Simulation summary

HgAg₂Br₂I₂ (space group P1), (010) biaxial strain, ε = -0.75% by mTASK -> calculated smallest direct gap 2.292 eV
ZnCd₃S₃Te (space group Pm) by GLLB-SC -> mean electron mass 0.15 electron masses
Zn₂Mg₂BeTe₅ (space group R3m), uniaxial strain ε = +1.2% along [11̄00] by HSE06 -> calculated band gap 2.59 eV
Al₂MgSe₄ (space group I4̄2m) by PBEsol -> mean electron mass 0.18 electron masses
PbBrI (space group R3̄m) by HSE06+D3 -> lowest optical phonon at the zone centre (negative if imaginary) 12.61 cm⁻¹
Cr3Ge (space group Pm-3n) by LDA -> volume 11.2 Å³ per atom
AgAsN₂ (space group I4̄2d) by HSE06 -> energy of formation 0.57 eV per atom
h-boron nitride, +1.5% shear deformation between [11̄00] and [0001] by vdW-DF3-opt2 -> lowest optical phonon at the zone centre (negative if imaginary) 51.60 cm⁻¹
Si5C3 (space group R3m) by non-SCC DFTB (tight binding) (remark: doubtful: it relaxed to a cell whose proportions differ from the given one's by over 8%) -> volume 14.9 Å³ per atom
Sc₂N (space group P6₃mc) by MACE-MPA-0 (machine-learned potential) -> energy of formation -1.29 eV per atom
Au₃Cu₂Ca (space group P6/mmm) by PBEsol -> density of states within about 0.2 eV of the Fermi level 0.376 states/eV per atom, shear modulus (Hill average) 45.05 GPa, Young's modulus (Hill average) 119.8 GPa, elastic constant C11 171.5 GPa, elastic constant C12 88.87 GPa, elastic constant C13 83.41 GPa
AlCoVLi (space group F4̄3m) by r²SCAN -> lowest optical phonon at the zone centre (negative if imaginary) 242.3 cm⁻¹
Ag₄PdY (space group F4̄3m) by PBEsol -> energy of formation -0.24 eV per atom
LuHBr (space group R3̄m) by rVV10 -> lowest optical phonon at the zone centre (negative if imaginary) 54.77 cm⁻¹
Nb3Au (space group Pm-3n) by r²SCAN -> highest zone-centre vibration of the computed cell 212.9 cm⁻¹, Poisson's ratio (Hill average) 0.347, longitudinal speed of sound in a polycrystal 5.034 km/s, transverse speed of sound in a polycrystal 2.436 km/s, elastic Debye temperature 312.6 K [expt.: Debye temperature 253 K (by calorimetry)]
La8Se11S (space group Pm) by PBEsol -> calculated band gap 0.56 eV
HfTaSi (space group P4/nmm) by r²SCAN -> lattice constant a 3.803 Å, lattice constant c 7.351 Å, density 12.10 g/cm³, mean distance to the nearest neighbour 2.719 Å, mean distance from Ta to its 8 nearest neighbours 2.697 Å
BSi₂P (space group I4̄2d) by r²SCAN -> hole mass (harmonic mean over directions) 0.284 m_e
PbAlFe₂Mn₄ (space group I4/mmm) by PBEsol+SOC -> net moment 1.56 μB per atom
AgY₂Ge (space group Amm2) by HSE06 -> transverse speed of sound in a polycrystal 2.728 km/s, elastic Debye temperature 311.0 K
vanadium (space group Im3̄m), uniaxial strain ε = +1.5% along [111] by PBEsol -> resistivity from phonons at 300 K (in the basal plane) 25.35 μΩ cm, resistivity from phonons at 300 K (along c) 24.94 μΩ cm, electron-phonon coupling constant λ 1.720, electrons' mean free path at 300 K 1.543 nm [expt.: unstrained V (Im-3m): resistivity 20 μΩ cm (293 K), electron–phonon coupling constant 0.6 (empirical, from tunnelling, Tc and specific heat)]
zirconium disulfide (space group P6₃mc) by r2SCAN+D3(BJ) -> density 3.737 g/cm³, mean distance to the nearest neighbour 2.563 Å, lattice constant a 3.674 Å, lattice constant c 11.81 Å, mean distance from the Zr site to its 6 nearest neighbours 2.563 Å [expt.: ZrS2 (P-3m1): density 3.82 g/cm³ (pycnometry)]
Rb5CuSb2 (space group R-3m) by PBEsol (remark: without LO-TO splitting) -> top optical phonon 240 cm⁻¹
TaAl2Cu (space group P4/mmm) by SG4 -> density of states within about 0.2 eV of the Fermi level 0.257 states/eV per atom, mean Fermi velocity 6.564 10⁵ m/s, Drude plasma energy (mean over directions) 5.060 eV, Drude plasma energy (in the basal plane) 4.917 eV, Drude plasma energy (along c) 5.334 eV, resistivity times mean free path, ρλ (mean over directions) 15.32 10⁻¹⁶ Ω m²